First-principles data

DFT (r2SCAN) run on TiTaC₂ [I4₁/amd], Hᵢ defect (remark: in a cell of 16 atoms) finished: binding energy (BE) of one additional H atom = -1.56 eV, relaxation volume Ω_rel of an interstitial hydrogen atom = 2.9 Å3
DFT (r2SCAN) run on tau-Ti₃Ni₂₀B₆, Cᵢ defect (remark: in a cell of 29 atoms) finished: binding energy (BE) of one additional C atom = -2.08 eV, relaxation volume Ω_rel of an interstitial carbon atom = 7.1 Å3
r2SCAN+rVV10 run on CsSc₁₂Te₁₅ [P6̄2m] finished: formation energy per atom = -1.41 eV atom⁻¹
hybrid DFT (HSE06) run on CoAl3O6 [R3] finished: calculated E_gap = 4.77 eV
r2SCAN+U run on Bi₂NiO₆ [P321] finished: V/N = 12.6 A^3/atom
DFT (r2SCAN) run on K₂Hf₂Se₅ [Cmc2₁] finished: V/N = 29.0 A^3/atom
DFT (r2SCAN) run on (010) BaY₄Ge₅ surface [Cmcm] finished: surface energy σ = 0.22 J m-2
RPBE run on (001) Pd₂Cd₂Al surface [I4/mmm] finished: RPBE adsorption energy of O = 0.96 eV
DFT (r2SCAN) run on (001) Lu₅MgSc₅SiO₁₈ surface [Cm] (remark: may be polar) finished: surface energy σ = 1.16 J m-2
DFT (r2SCAN) run on (101̄1) Pd₃Te₂ surface [R32], slab: large finished: DFT-r2SCAN OH adsorption energy = 0.94 eV, DFT-r2SCAN COOH adsorption energy = -0.45 eV, r2SCAN adsorption energy difference (OH minus COOH) = 1.39 eV
HSE06+D3 run on Sr₁₉Ga₂Sn₁₉O₄₀ [C2] finished: V/N = 19.4 A^3/atom
DFT (r2SCAN) run on Ba6CuSb2 [P-62m] finished: crystallographic density D_x = 4.98 g/cc, energy above the convex hull of competing phases = 91 meV atom⁻¹, cohesive energy per atom = 3.02 eV atom⁻¹, total DOS at the Fermi energy = 0.28 per eV per atom
r2SCAN+U+rVV10 run on CuV₂O₆ [P1̄] finished: magnetic moment = 0.00 Bohr magnetons per atom
the study of adsorption in HSE06 (starting from r2SCAN's structures) run on Cu3Te2 [P21/m], (001) surface finished: H adsorption energy (HSE06) = 0.71 eV, HSE06 adsorption energy of CO = -0.26 eV, atomic hydrogen adsorption energy minus CO adsorption energy with the HSE06 hybrid functional = 0.97 eV
DFT (r2SCAN) run on La₃Tl₂ [P4/mbm] (remark: the magnetic order is undecided) finished: magnetic moment = 0.11 Bohr magnetons per atom
DFT (r2SCAN) run on BeGa₂SnAs₄ [Pmn2₁] finished: crystallographic density D_x = 5.24 g/cc, energy above the convex hull of competing phases = 11 meV atom⁻¹, cohesive energy per atom = 3.37 eV atom⁻¹
DFT (r2SCAN) run on RbKPd₄ [F4̄3m] finished: shear modulus G = 31 GPa, Young's modulus = 82 GPa
r2SCAN+rVV10 run on PrAgTe₂ [P4̄2₁m] finished: shear modulus G = 19 GPa, Young's modulus = 49 GPa
DFT (r2SCAN) run on TbMg₂Ni [Cmcm] finished: shear modulus G = 28 GPa, Young's modulus = 72 GPa
DFT (r2SCAN) run on YPd₄AgHg [Cmmm] finished: V/N = 17.5 A^3/atom
r2SCAN+rVV10 run on Cd₁₄SnSe₁₆ [Pma2] finished: magnetic moment = 0.00 Bohr magnetons per atom
r2SCAN+rVV10 run on Sr₄AsTe₂Br [I4/mmm] finished: bulk elastic modulus = 35 GPa
DFT (r2SCAN) run on Mg₃Pt₃Au₂B [P6̄2m] finished: V/N = 15.2 A^3/atom
DFT (r2SCAN) run on Ca14Ac7P6NI28 [P1] finished: magnetic moment = 0.00 Bohr magnetons per atom
r2SCAN+rVV10 run on PbO [Aem2] finished: V/N = 18.7 A^3/atom [measured: PbO (P4/nmm): volume 19.64 Å³/atom (diffraction)]
r2SCAN+rVV10 run on (001) K₃BiO surface [Cm] (remark: may be polar) finished: surface energy σ = 0.31 J m-2
hybrid DFT (HSE06) run on BaSrCaONF [Pnma] finished: magnetic moment = 0.00 Bohr magnetons per atom
DFT (r2SCAN) run on (110) Na₂GaAlS₄ surface [I4̄2m] (remark: may be polar) finished: surface energy σ = 1.16 J m-2
DFT (r2SCAN) run on SrZnSe₂ [Pnma] finished: magnetic moment = 0.00 Bohr magnetons per atom
DFT (r2SCAN) run on MgTiN₂ [P4/mmm] finished: bulk elastic modulus = 234 GPa
DFT (r2SCAN) run on VRu₃ [R3̄m] finished: V/N = 13.5 A^3/atom
DFT (r2SCAN) run on Pd₁₂P₁₁S₁₃ [P1] finished: magnetic moment = 0.00 Bohr magnetons per atom